{"formula": "delafossite CuTaN2", "sg": "R-3m", "xc": "DFT (PBE)", "remark": "doubtful", "mean electron mass [electron masses]": 0.34}
{"formula": "tetragonal beryllium sulphate", "case": "at 2 GPa", "xc": "HSE06@PBE", "theoretical smallest direct gap [eV]": 9.323}
{"formula": "3R-tungsten disulphide", "sg": "R3m", "xc": "HSE06@PBE", "theoretical band gap [eV]": 1.37, "experiment": "optical gap = 2.07 eV (3R)"}
{"formula": "Sr₂BiNbO₆", "sg": "P4/mmm", "xc": "DFT (PBE)", "volume [Å³ per atom]": 16.1}
{"formula": "B₂AlP₃", "sg": "P3m1", "xc": "DFT (PBEsol)", "volume [Å³ per atom]": 14.1}
{"formula": "Mn5Ga3Al2", "sg": "C2/m", "case": "spins alternating (010) planes", "xc": "DFT (PBEsol)", "remark": "doubtful: it includes the strain energy of another functional's geometry", "energy relative to the ferromagnetic start [meV per Mn atom]": 113.8}
{"formula": "ZrPtS₂Te₂", "sg": "Cm", "xc": "DFT (PBEsol)", "density of states within about 0.4 eV of the Fermi level [states/eV per atom]": 0.269}
{"formula": "PtInGa", "sg": "F4̄3m", "xc": "DFT-LDA", "remark": "without LO-TO splitting", "top optical phonon [cm⁻¹]": 170}
{"formula": "TiPO₄ (titanium(III) phosphate)", "sg": "Cmcm", "xc": "DFT (PBEsol)", "volume [Å³ per atom]": 10.7, "experiment": "volume = 11.09 Å³/atom (diffraction)"}
{"formula": "ordered Hf₀.₅Ti₀.₅O₂", "sg": "P4̄m2", "xc": "DFT (PBEsol)", "remark": "doubtful: it includes the strain energy of another functional's geometry", "energy of formation [eV per atom]": -3.34, "experiment": "HfTiO4 (orthorhombic alpha-PbO2 type, disordered, Pbcn): formation enthalpy = -2034 kJ/mol (powder, 298 K, oxide-melt solution calorimetry with tabulated oxide enthalpies)"}
{"formula": "Sn (tin)", "sg": "R3̄", "xc": "DFT (PBE)", "remark": "doubtful: it includes the strain energy of another functional's geometry", "energy relative to the P63/mmc structure [meV/atom]": 65.61}
{"formula": "TiSSe", "sg": "P-3m1", "case": "+2% uniaxial strain along [1-100]", "xc": "PBE+D3(BJ)", "mean transverse strain [%]": -0.365}
{"formula": "Heusler YCu₂In", "sg": "Fm3̄m", "xc": "DFT (r2SCAN)", "remark": "doubtful: it includes the strain energy of another functional's geometry", "energy of formation [eV per atom]": -0.37}
{"formula": "PdNiSi₂", "sg": "Pmn2₁", "case": "+2% equibiaxial strain in (010)", "xc": "DFT-LDA", "density of states at the Fermi level [states/eV per atom]": 0.297, "energy relative to the unstrained cell [meV/atom]": 9.255, "mean in-plane stress, positive in tension [GPa]": 5.439}
{"formula": "MgSiO3", "sg": "R3c", "case": "-1.2% biaxial strain in the (0001) plane", "xc": "DFT (PBE)", "static permittivity": 12.9, "experiment": "unstrained MgSiO3 (phase not stated): static permittivity = 6 (ceramic, at 1 MHz)"}
{"formula": "B20 PtAl", "sg": "P213", "xc": "DFT (PBE)", "volume [Å³ per atom]": 14.9}